DFT results

Task: estimate the r²SCAN+rVV10 result for InPS₄ in C2/m.
Answer: average volume per atom 22.8 Å³ per atom
Measurements on InPS4 (I-4) find a volume of 23.87 Å³/atom (diffraction).